DFT results

Ga2SeTe2 (space group R-3m) by rev-vdW-DF2 → lowest Γ-point phonon frequency excluding acoustic modes (imaginary reported as negative) -86.58 cm-1
RuNb (space group P4/mmm), strained +1.2% in shear between [110] and [001] by PET-OMat-S (machine-learned potential) → energy difference ΔE with respect to the unstrained lattice 0.337 meV per atom, shear stress σs 0.565 GPa
MoSiC2 (space group P3m1), under uniaxial strain of -1.5% in the [0001] direction by LDA → volume 11.2 Å3/atom
ordered GaTe0.125Se0.875 (space group P3m1) by HSE06@PBE → calculated Eg (direct) 1.195 eV
GeSb2Te4, sheet by HSE06 (remark: doubtful: the step to a band edge, which was taken from another method's bands, may not hold here) → ionization potential 5.09 eV
Bi2Cd (space group I4_122) by r2SCAN (remark: doubtful) → mean density of states in a window of roughly ±0.2 eV centred on EF 0.086 states/eV per atom
Tl2NiSnTe4 (space group I-42m) by PET-OMat-S (machine-learned potential) (remark: doubtful: it relaxed to a cell whose proportions differ from the given one's by over 8%) → volume 32.5 Å3/atom
Sr2LaIrO6 (space group R-3) by PBE → mean density of states in a window of roughly ±0.2 eV centred on EF 0.371 states/eV per atom, degree of spin polarisation around EF -91.53 %, highest spin moment of any atom 1.151 μ_B
antifluorite PbMg2, under uniaxial strain of +1.5% in the [001] direction by PET-OMat-S (machine-learned potential) → energy difference ΔE with respect to the unstrained lattice 0.891 meV per atom, uniaxial stress (+ tensile, − compressive) 0.708 GPa
zinc-blende HgSe, under biaxial strain of +2.4% in the (111) plane, other dimensions fixed by r2SCAN → energy difference ΔE with respect to the unstrained lattice 11.45 meV per atom, mean biaxial stress (tension positive) 2.461 GPa
Pb2HfZrO6 (space group P4/mmm), at 4 GPa by LDA → lowest Γ-point phonon frequency excluding acoustic modes (imaginary reported as negative) -137.6 cm-1
In3NPAs (space group P3m1) by r2SCAN → bulk modulus 74 GPa
CuAl5 (space group Pmmn) by LDA → mean density of states in a window of roughly ±0.4 eV centred on EF 0.394 states/eV per atom
2H-WTe2 by LDA → calculated energy band gap 0.75 eV [experiment: WTe2 (Pmn21): band gap = 0.07 eV (nanostructure, 1 layer, micro-focus laser ARPES at 30-40 K)]
AlZr6Sb (space group C2/m) by SevenNet-l3i5 (machine-learned potential) → lowest Γ-point phonon frequency excluding acoustic modes (imaginary reported as negative) 72.71 cm-1
BaCsI3 (space group Pnma) by WC → ΔHf -1.90 eV atom⁻¹
CsO (space group F-43m), under 1 GPa by PBE+D3(BJ) → mean density of states in a window of roughly ±0.2 eV centred on EF 3.295 states/eV per atom, Fermi-surface average of vF 0.901 10⁵ m/s
BiInAu10 (space group C2), -1.5% isotropic strain within the (100) plane by PBE → volume 19.3 Å3/atom
monoclinic Ag2Te, strained +1.5% in shear between [010] and [100] by r2SCAN (remark: doubtful) → mean density of states in a window of roughly ±0.4 eV centred on EF 0.040 states/eV per atom
K3SbS4 (space group I-43m) by PBEsol → unit-cell edge length a 7.670 Å, ρ_calc 2.703 g/cm3, mean NN distance 2.654 Å
delta′-Ti2N (space group I41/amd), +1.5% biaxial strain in the (001) plane by GFN1-xTB (tight binding) → energy difference ΔE with respect to the unstrained lattice 3.239 meV per atom, mean biaxial stress (tension positive) 2.744 GPa
Li3AlH6 (space group R-3), +3% uniaxial strain along [0001] by HSE06@PBE → calculated Eg (direct) 4.824 eV
In3ScN4 (space group P3m1) by LDA → lowest Γ-point phonon frequency excluding acoustic modes (imaginary reported as negative) 66.14 cm-1
Al3Ag (space group P4/mmm), -2% isotropic strain within the (001) plane by LDA (remark: doubtful) → mean density of states in a window of roughly ±0.2 eV centred on EF 0.349 states/eV per atom, Fermi-surface average of vF 9.797 10⁵ m/s
K5SeCl3 (space group P-62m), same cell size and shape as K5TeCl3 by LDA → mean NN distance 3.001 Å, avg. NN distance at the Se site (6 neighbors) 3.155 Å
ZnTe (space group F-43m), -0.8% isotropic strain within the (001) plane by bond-order (force field) → energy difference ΔE with respect to the unstrained lattice 0.749 meV per atom, mean biaxial stress (tension positive) -0.556 GPa
ordered Ga0.5Al0.5P (space group R3m) by CHGNet 0.3.0 (machine-learned potential) → volume 20.9 Å3/atom
LiAsBr4 (space group R-3m) by rVV10 → volume 25.3 Å3/atom
La2FeVO6 (space group P4/mmm) by MACE-MPA-0 (machine-learned potential) → lowest Γ-point phonon frequency excluding acoustic modes (imaginary reported as negative) -96.93 cm-1
orthorhombic NbKO3, +2% strain along the [100] axis, no transverse cell relaxation by PBE → energy difference ΔE with respect to the unstrained lattice 4.853 meV per atom, uniaxial stress (+ tensile, − compressive) 6.003 GPa
NbYO4 (space group P2_1), under biaxial strain of -3% in the (001) plane, other dimensions fixed by vdW-DF-cx → calculated Eg (direct) 2.756 eV [experiment: unstrained NbYO4 (monoclinic fergusonite, C2/c): band gap = 4.55 eV (powder, UV-vis diffuse reflectance)]
InAl3Sb4 (space group Amm2), +2% uniaxial strain along [001], other dimensions held by PBE → electron effective mass m* 0.04 m₀